{"formula": "Al5GaZn3", "sg": "#156", "xc": "linear response in r²SCAN", "electron-phonon coupling λ": 0.48}
{"formula": "Al2MoMgB8", "sg": "#191", "xc": "linear response in r²SCAN", "electron-phonon coupling λ": 0.52}
{"formula": "Tc4YSi2", "sg": "#65", "case": "spin-orbit: if heavy", "xc": "linear response in r²SCAN", "electron-phonon coupling λ": 0.76}
{"formula": "ZnNb2Zr2", "sg": "#139", "case": "spin-orbit: if heavy", "xc": "linear response in r²SCAN", "electron-phonon coupling λ": 0.97}
{"formula": "AlNiSi", "sg": "#216", "xc": "linear response in PBEsol", "electron-phonon coupling λ": 0.35}
{"formula": "Rh3LaB2", "sg": "#191", "xc": "linear response in PBEsol", "electron-phonon coupling λ": 0.72, "lab value": "electron–phonon coupling constant 0.43 (hexagonal kagome-layered structure, by McMillan's formula, heat capacity with McMillan formula)"}
{"formula": "Zn9Be2Ca", "sg": "#141", "xc": "linear response in r²SCAN", "electron-phonon coupling λ": 0.24}
{"formula": "Y3C2Cl2", "sg": "#166", "case": "spin-orbit: if heavy", "xc": "linear response in r²SCAN", "electron-phonon coupling λ": 0.33}